DFT results

Boltzmann equation in r2SCAN+rVV10 gives scandium tribromide in P6$_3$/mcm, #193 (temperature: 300) a r²SCAN+rVV10 κ$_l$,avg at room temperature of 2.9 W/(m K), a κ$_{lat}$ along the lowest-conductivity axis (T = 300 K, BTE, r²SCAN) of 0.45 W/(m K), a κ$_{ph}$ anisotropy ratio (max/min, 300 K, r2SCAN-BTE) of 17.46, an average frequency-normalised phonon linewidth at room temperature (Boltzmann transport, r2SCAN) of 4.98 % and an off-diagonal share of the lattice thermal conductivity at room temperature from r2SCAN Boltzmann transport of 4.00 %.
r2SCAN predicts that trimagnesium dinitride in I4/mmm, #139 has a mass density of 2.02 g/cm3 and a cohesive energy of 3.65 eV per atom. In experiments on Mg3N2 (Ia-3), the cohesive energy is 439.58 kcal/mol (0 K). In experiments on Mg3N2 (cubic, Ia-3), the density is 2.71 g/cm³ (298 K).
r2SCAN+rVV10 gives the (0001) surface of MoSeTe in P6$_3$mc, #186 a surface energy of 0.22 J/m2.
r2SCAN gives ScAl2N3 in Cmc21 a r2SCAN electronic dielectric constant of 5.02.
r2SCAN+U predicts that Al$_3$Li$_3$MnO$_8$ in R$\bar{3}$m, #166 has a volume per atom of 8.7 A^3/atom.
HSE06 predicts that TlCuThTe3 in Pnma has a magnetic moment per atom of 0.00 Bohr magnetons per atom.
r2SCAN+rVV10 gives copper chromium disulfide in P6$_3$mc, #186 a largest atomic magnetic moment of 2.73 μB, a magnetization of 0.00 T and an energetic preference for ferromagnetism over the lowest-lying alternative ordering of -2 meV per magnetic atom. In the lab, CuCrS2 (R3m) shows an ordered moment of 2.37 μB (for Cr, by neutron diffraction).
isotropic Eliashberg theory in r2SCAN predicts that LaRh$_2$RuSi$_2$ in Imma, #74 (spin-orbit: if heavy) has a r2SCAN superconducting transition temperature from isotropic Eliashberg theory including any spin-orbit correction of 0.4 K.
HSE06 predicts that ScIn(OCN)2(OH)4 in P1 has an ε$_s$ of 6.2.
PBEsol gives the (110) surface of Sc3GaB in Pm-3m a surface energy of 1.41 J/m2.
r2SCAN predicts that Ga$_{16}$Ni$_7$Sc$_6$ in Fm$\bar{3}$m, #225 has a v$_F$ of 2.30 10⁵ m/s.
r2SCAN predicts that HfSeTe in P2/m, #10 has a ΔE$_f$ of -1.28 eV per atom.
HSE06 gives ordered Cd$_{0.5}$Zn$_{0.5}$Se in I$\bar{4}$2d, #122 a ΔE$_f$ of -0.81 eV per atom.
r2SCAN+rVV10 predicts that AlAuO$_2$ in P4$_2$/mmc, #131 has a bulk modulus B$_0$ of 139 GPa.
r2SCAN predicts that the (11$\bar{2}$3) surface of TiW$_3$ in R$\bar{3}$m, #166 has a surface energy of 3.35 J/m2.
PBEsol, from the optical spectrum gives Ti8O5N3F8 in P4/mmm (wavelength: 555, thickness: 200) a free-carrier plasma energy of 3.68 eV.
HSE06 gives R-31 in P2$_1$, #4 a theoretical direct gap E$_g$^dir of 7.74 eV.
r2SCAN gives Al$_2$LiPS$_2$ in Cmc2$_1$, #36 a magnetic moment per atom of 0.00 Bohr magnetons per atom.
phonons alone in r2SCAN, at 300 K predicts that SrCo2Ga3Al6 in P6/mmm has an electron mean free path λ at room temperature (r2SCAN) of 24.0 nm.
HSE06 predicts that Ge$_2$IrPtTaTi in R3m, #160 has a ΔE$_f$ of -0.91 eV per atom.
r2SCAN predicts that BiO$_3$Tm in R$\bar{3}$, #148 has a modulus of rigidity of 45 GPa and a Young's modulus of 116 GPa.
r2SCAN gives ordered Hf$_{0.5}$Zr$_{0.5}$Cl$_4$ in C2, #5 a volume per atom of 26.6 A^3/atom.
a learned potential, on a structure that the potential relaxed and DFT didn't predicts that Au$_2$MgO$_4$ in P$\bar{1}$, #2 has a volume after relaxation with a machine-learning interatomic potential instead of DFT of 12.68 A^3/atom, a formation energy from a machine-learning potential on its own relaxed structure without DFT relaxation of -0.850 eV per atom and a ΔE$_{MLIP}$ vs. competing phases (MLIP-relaxed, not DFT-relaxed) of 101 meV/atom.
r2SCAN+rVV10 gives Pt$_3$S$_2$ in R$\bar{3}$m, #166 a volume per atom of 21.4 A^3/atom.